Simulation summary

orthorhombic iron disilicide, -1% biaxial strain in the (010) plane by CHGNet 0.3.0+D3(BJ) (machine-learned potential) => volume 11.9 Å³ per atom [measured: unstrained FeSi2 (Cmce): volume 12.54 Å³/atom (diffraction)]
TiPdAu in #107, -3% uniaxial strain along [110], other dimensions held by DFT-r2SCAN => density of states within about 0.2 eV of the Fermi level 0.442 states/eV per atom, mean Fermi velocity 4.225 10⁵ m/s, uniaxial stress, positive in tension -10.66 GPa
CuMo8 in #139, +0.5% uniaxial strain along [110] by DFT-HSE06 => volume 15.1 Å³ per atom
Mg2RuCu in #123, +3% biaxial strain in the (110) plane, other dimensions held by DFT-HSE06 => density of states within about 0.2 eV of the Fermi level 0.329 states/eV per atom, mean Fermi velocity 5.650 10⁵ m/s, energy relative to the unstrained cell 18.63 meV/atom, mean in-plane stress, positive in tension 6.229 GPa
chalcopyrite AgGaS2 in I-42d, +2% uniaxial strain along [100] by DFT-r2SCAN => energy relative to the unstrained cell 1.041 meV/atom, uniaxial stress, positive in tension 0.818 GPa
WMo2 in #2 by optPBE-vdW => density of states within about 0.2 eV of the Fermi level 0.597 states/eV per atom
Ga4AlInN6 in #65, -0.8% uniaxial strain along [001] by HISS => calculated smallest direct gap 3.450 eV, energy relative to the unstrained cell 0.542 meV/atom, uniaxial stress, positive in tension -2.205 GPa
Mg2HgZnTe4 in P3m1 by DFT-PBEsol => mean electron effective mass 0.07 electron masses